compound, symmetry, system, theory, remark, result, lab value
Nb3VPt6Zn2, I4mm, -, DFT-r2SCAN, -, density ρ 14.90 g cm⁻³; average nearest-neighbor distance 2.734 angstrom; a 3.962 angstrom; c-axis lattice parameter 23.17 angstrom; average bond length from V to its 12 closest atoms 2.784 angstrom; average bond length from Nb to its 12 closest atoms 2.811 angstrom, -
Ru7Pt, P-6m2, -, DFT-HSE06, -, theoretical E_g 0.0 eV, -
PtAu2Al, I4/mcm, -, DFT-r2SCAN, -, electronic DOS in a window of about ±0.4 eV centered on the Fermi energy 0.361 states/eV per atom, -
SrCuO2, Cmcm, +1.2% shear strain between [010] and [001], DFT-HSE06, -, theoretical E_g 0.0 eV, "SrCuO2 (Cmcm): optical gap 1.42 eV (roughly, for light polarised along the Cu–O chains, at 300 K, by optical absorption and photoreflectance, on a single crystal)"
ZrSc7Bi4, I-42m, -, DFT-PBEsol, -, bulk modulus 74 GPa, -
Ag3PS4, P-43m, -, DFT-r2SCAN, without LO-TO splitting, highest-frequency Γ mode without LO–TO splitting 479 cm⁻¹, -
Be, P63/mmc, -, SCAN, -, electronic DOS in a window of about ±0.4 eV centered on the Fermi energy 0.059 states/eV per atom, -
Zr5Co, P4/mmm, +4.5% shear strain between [100] and [001], DFT-r2SCAN, -, lowest zone-centre optic mode frequency (negative when imaginary) 58.70 cm⁻¹, -
MgYPt4, F-43m, on the lattice of MgYNi4, PET-OMat-S (machine-learned potential), -, lowest zone-centre optic mode frequency (negative when imaginary) -62.17 cm⁻¹, -
CdMn2SnO6, R3, -, DFT-PBEsol, without LO-TO splitting, highest-frequency Γ mode without LO–TO splitting 566 cm⁻¹, -
MoP2, Cmc21, +4.5% shear strain between [001] and [010], DFT-PBEsol, -, theoretical E_g 0.0 eV, "unstrained MoP2 (orthorhombic Cmc21): band gap 0 eV (metallic, no gap)"
Mg3ZnS2Se2, C2, -, DFT-PBEsol, -, mean high-frequency relative permittivity 4.944; zero-frequency electronic refractive index (directional average) 2.223, -
KRbNaBiF6, F-43m, -, N12-SX, -, mean atomic volume 18 Å3/atom, -
Cd2HgAsI3, Pm, -, DFT (LDA), -, formation energy from the elements -0.5 eV per atom, -
CsH2I, Pmmn, +1.6% biaxial strain in the (001) plane, DFT-r2SCAN, -, mean atomic volume 32 Å3/atom, -
GaAlIn2PAs3, Pmm2, -, SevenNet-l3i5+D3(BJ) (machine-learned potential), -, formation energy referenced to the Pmm2 phases of GaAl3PAs3 and GaIn3PAs3 4.307 meV per atom, -